Simulation summary

We ran HSE06+D3 on Ca2CdAs2 in Cmc21, No. 36 and found that its volume is 24 Å³/atom. Experimentally, Ca2CdAs2 (Cmc21) has a volume of 25.44 Å³/atom (296 K, diffraction). We ran HSE06, on the structure from r2SCAN+U, of the electrons alone, at long wavelengths on V2Si2O7 in P-1, No. 2 and found that its refractive index in HSE06 is 1.882 and its birefringence in HSE06 is 0.126.